We ran DFT-PBEsol on Ti<sub>2</sub>HfRh<sub>3</sub> (P4/mmm) and found that its volume is 15 Å³/atom.
We ran AM05 on fluorite-type cobalt disilicide (biaxially strained by -1% in the (001) plane) and found that its density of electronic states g(E) within roughly 0.2 eV on either side of the Fermi level is 0.338 states/eV per atom, its mean carrier speed at the Fermi energy is 7.520 10⁵ m/s, its free-carrier plasma energy averaged over all directions is 6.532 eV, its ω<sub>p</sub> (basal plane) is 6.495 eV, its ω<sub>p</sub> ∥ c is 6.604 eV and its ⟨ρλ⟩ (orientational average) is 9.149 10⁻¹⁶ Ω m². In experiments on unstrained CoSi2 (Fm-3m), the plasma energy is 5.8 eV (optical).
When InAl<sub>2</sub>P<sub>2</sub>Sb (I-4m2) is calculated with CAM-B3LYP, the calculated E<sub>g</sub>^dir is 4.532 eV.
We ran DFT-PBEsol on nickel monoboride (Pnma) and found that its volume is 8 Å³/atom. Measurements on NiB (Cmcm) find a volume of 8.02 Å³/atom (diffraction).
We ran PET-OMat-S (machine-learned potential) on CuSn<sub>5</sub> (Cmmm) and found that its VRH shear modulus G is 7.64 GPa, its Hill-averaged Young's modulus is 21.83 GPa, its Poisson's ratio (Hill) is 0.429, its longitudinal wave velocity of the polycrystalline aggregate is 2.906 km s⁻¹, its polycrystalline transverse sound velocity is 1.027 km s⁻¹ and its θ<sub>D</sub> from the mean sound velocity is 118.7 K.
When Y<sub>3</sub>ZnAl<sub>3</sub>Si<sub>2</sub> (P-62m) is calculated with HSEsol, the volume is 19 Å³/atom.
We ran DFT-PBEsol on Mg8SeSTe6 (Pm) (+1% uniaxial strain along [010]) and found that its volume is 31 Å³/atom.
When CdHg3S4 (I-42m) is calculated with DFT-HSE06, the calculated band gap E<sub>g</sub> is 0.8 eV.
When NaLaZrO4 (P4/nmm) is calculated with HSE06+BSE (remark: doubtful), the binding energy of the lowest zero-momentum exciton is 0.895 eV and the real part of the complex refractive index at 589 nm with excitonic effects is 1.976.
We ran HSE12 on Sn<sub>2</sub>GeSi<sub>9</sub> (P3m1) and found that its volume is 22 Å³/atom.
When ordered InP<sub>0.5</sub>As<sub>0.5</sub> (R3m) (biaxially strained by +1% in the (0001) plane) is calculated with MS1, the calculated E<sub>g</sub>^dir is 0.228 eV.
We ran MACE-MPA-0 (machine-learned potential) on NbVF<sub>6</sub> (I4/mmm) and found that its volume is 17 Å³/atom.
We ran DFT (LDA) on Al7P5Sb2 (R3m) (remark: doubtful: it includes the strain energy of another functional's geometry) and found that its formation energy per atom is -0.4 eV per atom.
When InGa3AlAs5 (Imm2) is calculated with DFT-PBEsol, the formation energy per atom is -0.3 eV per atom.
When Lu<sub>2</sub>PdAg (P4/mmm) is calculated with DFT-HSE06, the formation energy per atom is -0.7 eV per atom.
We ran DFT-PBEsol on Ga<sub>2</sub>AlAs<sub>3</sub> (P-3m1) and found that its density of electronic states g(E) within roughly 0.2 eV on either side of the Fermi level is 0.491 states/eV per atom, its free-carrier plasma energy averaged over all directions is 7.266 eV, its ω<sub>p</sub> (basal plane) is 7.304 eV, its ω<sub>p</sub> ∥ c is 7.190 eV, its ⟨ρλ⟩ (orientational average) is 8.546 10⁻¹⁶ Ω m² and its in-plane ρ<sub>0</sub> × λ (⊥ c) is 8.428 10⁻¹⁶ Ω m².